Simulation summary

We ran QSGW on ScPbIO6 in P312, no. 149 and found that its calculated band gap is 4.92 eV.

When CsKVF2Br4 in I-4m2 is calculated with r²SCAN, the volume is 30.6 Å³/atom.

We ran PET-OMAD-S (machine-learned potential) on CdAsP in C2, no. 5 (under 1 GPa pressure) and found that its volume is 20.1 Å³/atom.

When Cs2LiNF6 in Fm-3m, no. 225 (under 9 GPa pressure) is calculated with PET-OMat-S (machine-learned potential), the lowest optical phonon at the zone centre (negative if imaginary) is -303.1 cm⁻¹.

When Ag2ScAlS2Te2 in C2, no. 5 is calculated with PET-MAD-S 1.6 (machine-learned potential), the bulk modulus is 48 GPa.

We ran HISS on C5H5NTe3 in P-1 (+2.4% biaxial strain in the (001) plane) and found that its calculated band gap is 0.93 eV.

We ran r²SCAN+D3(BJ) on C16H6S6 in C2/c, no. 15 (under 3 GPa pressure) and found that its volume is 11.0 Å³/atom. Measurements on C16H6S6 (C2/c) at ambient pressure find a volume of 12.73 Å³/atom (160 K, diffraction).

We ran HSE on Na2TiFCl4 in P4/mmm, no. 123 and found that its volume is 23.6 Å³/atom.